According to MACE-MPA-0+D3(BJ) (machine-learned potential), trigonal CdBeSSe in P3m1, #156 (remark: without LO-TO splitting) has a highest phonon wavenumber at q = 0 (without LO–TO splitting) of 540 cm⁻¹. According to PBEsol, rhombohedral LaOF (remark: without LO-TO splitting) has a highest phonon wavenumber at q = 0 (without LO–TO splitting) of 454 cm⁻¹. At the PET-OMAD-S (machine-learned potential) level, tetragonal GaAlN2 in P4/mmm, #123 (remark: without LO-TO splitting) shows a highest phonon wavenumber at q = 0 (without LO–TO splitting) of 642 cm⁻¹. According to PET-OMat-S (machine-learned potential), antiperovskite Sc3InB in Pm-3m, #221 (remark: without LO-TO splitting) has a highest phonon wavenumber at q = 0 (without LO–TO splitting) of 415 cm⁻¹. According to PBEsol, trigonal ScAlN2 in P3m1, #156 (remark: without LO-TO splitting) has a highest phonon wavenumber at q = 0 (without LO–TO splitting) of 663 cm⁻¹. According to PBEsol, antifluorite K2S (remark: without LO-TO splitting) has a highest phonon wavenumber at q = 0 (without LO–TO splitting) of 168 cm⁻¹. Experimentally, Sn (diamond cubic (alpha-Sn), Fd-3m) has a highest zone-centre phonon of 198 cm⁻¹ (film, 300 K, Raman spectroscopy). According to PBE, diamond cubic Sn (biaxial ε∥ = +1.5%, (001) plane) (remark: without LO-TO splitting) has a highest phonon wavenumber at q = 0 (without LO–TO splitting) of 171 cm⁻¹. As measured, SiC (F-43m) has a highest zone-centre phonon of 797.5 cm⁻¹ (3C (zinc blende), 292 K, FTIR reflectance). According to PBE, 3C-SiC in F-43m (remark: without LO-TO splitting) has a highest phonon wavenumber at q = 0 (without LO–TO splitting) of 798 cm⁻¹. At the PBEsol level, In2AlAs3 in P-3m1 (remark: without LO-TO splitting) shows a highest phonon wavenumber at q = 0 (without LO–TO splitting) of 228 cm⁻¹. At the MEAM (force field) level, MoSi2-type Ti2Pd in I4/mmm, #139 (biaxial ε∥ = -1.5%, (001) plane) (remark: doubtful: it relaxed to a cell whose proportions differ from the given one's by over 8%; without LO-TO splitting) shows a highest phonon wavenumber at q = 0 (without LO–TO splitting) of 260 cm⁻¹. According to PBEsol, alpha-LiMgN in F-43m, #216 (remark: without LO-TO splitting) has a highest phonon wavenumber at q = 0 (without LO–TO splitting) of 494 cm⁻¹. According to PBEsol, niccolite (NiAs) (uniaxially strained by +1.5% along [0001]) (remark: without LO-TO splitting) has a highest phonon wavenumber at q = 0 (without LO–TO splitting) of 279 cm⁻¹. Experimentally, LiCoO2 (R-3m) has a highest zone-centre phonon of 595 cm⁻¹ (rhombohedral layered, Raman spectroscopy). According to PBEsol, O3-LiCoO2 (remark: without LO-TO splitting) has a highest phonon wavenumber at q = 0 (without LO–TO splitting) of 586 cm⁻¹. According to PBE, hexagonal BaLi5 in P6/mmm, #191 (remark: without LO-TO splitting) has a highest phonon wavenumber at q = 0 (without LO–TO splitting) of 325 cm⁻¹. When LiI (Fm-3m) is measured, the highest zone-centre phonon is 144 cm⁻¹ (film, far-infrared transmission). According to PBEsol, zinc blende LiI in F-43m, #216 (remark: without LO-TO splitting) has a highest phonon wavenumber at q = 0 (without LO–TO splitting) of 269 cm⁻¹. According to PBEsol, trigonal MgZnSe2 in P3m1, #156 (biaxial ε∥ = -1%, (0001) plane) (remark: without LO-TO splitting) has a highest phonon wavenumber at q = 0 (without LO–TO splitting) of 295 cm⁻¹. According to PET-OMat-S (machine-learned potential), tetragonal Ti2NbC2N in I4mm, #107 (remark: without LO-TO splitting) has a highest phonon wavenumber at q = 0 (without LO–TO splitting) of 643 cm⁻¹. According to r2SCAN, hcp Hf in P63/mmc (remark: without LO-TO splitting) has a highest phonon wavenumber at q = 0 (without LO–TO splitting) of 94 cm⁻¹. At the PET-OMAD-S (machine-learned potential) level, Hf2TaC2N in P3m1 (remark: without LO-TO splitting) shows a highest phonon wavenumber at q = 0 (without LO–TO splitting) of 644 cm⁻¹. According to PBEsol, trigonal BAl2As3 in P3m1, #156 (remark: without LO-TO splitting) has a highest phonon wavenumber at q = 0 (without LO–TO splitting) of 628 cm⁻¹. At the r2SCAN level, hexagonal TaVN2 in P-6m2, #187 (remark: without LO-TO splitting) shows a highest phonon wavenumber at q = 0 (without LO–TO splitting) of 655 cm⁻¹. According to LDA, rock salt TaC (at 2.5 GPa) (remark: without LO-TO splitting) has a highest phonon wavenumber at q = 0 (without LO–TO splitting) of 576 cm⁻¹. At the PET-MAD-S 1.6 (machine-learned potential) level, HfTi3C4 in P4/mmm (remark: without LO-TO splitting) shows a highest phonon wavenumber at q = 0 (without LO–TO splitting) of 674 cm⁻¹. According to PET-MAD-S 1.6 (machine-learned potential), cubic WRu2Pt in Fm-3m, #225 (remark: without LO-TO splitting) has a highest phonon wavenumber at q = 0 (without LO–TO splitting) of 161 cm⁻¹. Measurements on RbBr (Fm-3m) find a highest zone-centre phonon of 88 cm⁻¹ (film, far-infrared transmission). At the PBEsol level, rock-salt RbBr in Fm-3m (remark: without LO-TO splitting) shows a highest phonon wavenumber at q = 0 (without LO–TO splitting) of 85 cm⁻¹. In experiments on unstrained BP (zinc blende, F-43m), the highest zone-centre phonon is 794 cm⁻¹ (300 K, Raman scattering). At the PBEsol level, zinc-blende BP in F-43m (+2.4% biaxial strain in the (001) plane) (remark: without LO-TO splitting) shows a highest phonon wavenumber at q = 0 (without LO–TO splitting) of 785 cm⁻¹. At the PBEsol level, TiRhCoAl in P4mm (remark: without LO-TO splitting) shows a highest phonon wavenumber at q = 0 (without LO–TO splitting) of 400 cm⁻¹. At the PET-OMat-S (machine-learned potential) level, tetragonal IrPtNiAl3 in P4mm, #99 (remark: without LO-TO splitting) shows a highest phonon wavenumber at q = 0 (without LO–TO splitting) of 377 cm⁻¹. At the LDA level, InScN2 in P-4m2 (remark: without LO-TO splitting) shows a highest phonon wavenumber at q = 0 (without LO–TO splitting) of 604 cm⁻¹. At the PBEsol level, trigonal MgCdSe2 in P3m1, #156 (remark: without LO-TO splitting) shows a highest phonon wavenumber at q = 0 (without LO–TO splitting) of 270 cm⁻¹. At the PBEsol level, cubic LaZn in Pm-3m, #221 (remark: without LO-TO splitting) shows a highest phonon wavenumber at q = 0 (without LO–TO splitting) of 124 cm⁻¹. Measurements on LiGaTe2 (I-42d) at ambient pressure find a highest zone-centre phonon of 340 cm⁻¹ (Raman and infrared spectra). According to PET-OMAD-S (machine-learned potential), chalcopyrite LiGaTe2 in I-42d, #122 (at 0.5 GPa) (remark: without LO-TO splitting) has a highest phonon wavenumber at q = 0 (without LO–TO splitting) of 342 cm⁻¹.